Calculated properties

Experimentally, RhSn2 (CoGe2 type) has a density of 9.39 g/cm³ (low-temperature form). Within DFT-r2SCAN, orthorhombic RhSn2 [Fddd] is found to have a unit cell dimension a of 5.340 Å, a b-axis lattice constant of 10.29 Å, a cell length c of 17.58 Å, a density of 9.360 g cm⁻³, an average nearest-neighbour interatomic distance of 2.718 Å and a shortest interatomic distance involving Rh of 2.687 Å.

tetragonal RuGa2 [P4/mmm] was studied in r2SCAN+SOC, where its density of states N(E) averaged over approximately EF ± 0.4 eV equals 0.364 states/eV per atom.

trigonal ZrPt2S3Se3 [P3m1] was studied in r2SCAN+D3(BJ), where its K0 equals 46 GPa.

Within DFT-PBEsol, Cr3Co [Pm-3n] is found to have a unit cell dimension a of 4.432 Å, a density of 8.197 g cm⁻³, an average nearest-neighbour interatomic distance of 2.282 Å, a minimum first-shell distance around Co of 2.478 Å and a largest Co–ligand distance in the first coordination shell of 2.478 Å.

Within DFT-HSE06, monoclinic MoIr3Co2 [C2/m] (remark: doubtful) is found to have a volume of 13.7 Å³ per atom.

triclinic Cd8Mg2SeSTe8 [P1] (at 6 GPa) was studied in DFT-PBEsol, where its hole effective mass (harmonic mean over directions) equals 0.223 m₀.

Within DFT-r2SCAN, orthorhombic PuPt [Cmcm] is found to have a density of states N(E) averaged over approximately EF ± 0.2 eV of 1.409 states/eV per atom, an average Fermi velocity of 2.415 10⁵ m/s, a spin polarization near the Fermi level of 65.64 % and a largest atomic spin magnetic moment of 5.094 μB.

When Ga2O3 (C2/m) is measured, the band gap is 4.9 eV (bulk). hexagonal Ga2O3 [P63/mmc] was studied in DFT-r2SCAN, where its calculated VBM–CBM gap equals 2.78 eV.

Within DFT-r2SCAN, trigonal Ba2PbTe3 [P-3m1] (+2% biaxial strain in the (0001) plane, other dimensions held) is found to have an average electron effective mass of 0.30 m₀.

As measured, C4H10N2O4 (P212121) has a = 5.593, b = 9.827, c = 11.808 Å (diffraction, on the paper's own axes). Within HSE06+D3, orthorhombic C4H10N2O4 [P212121] (-0.5% biaxial strain in the (001) plane) is found to have a unit cell dimension a of 5.571 Å, a b-axis lattice constant of 9.479 Å, a cell length c of 11.74 Å, a density of 1.609 g cm⁻³, an average nearest-neighbour interatomic distance of 1.092 Å and a minimum first-shell distance around H of 0.976 Å.

Within r2SCAN+rVV10, TiNb2 [P63/mmc] is found to have a volume of 18.4 Å³ per atom.

Within DFT-HSE06, SrCu2O3 [Cmmm] (+2.4% shear strain between [001] and [010]) is found to have a calculated VBM–CBM gap of 0.00 eV.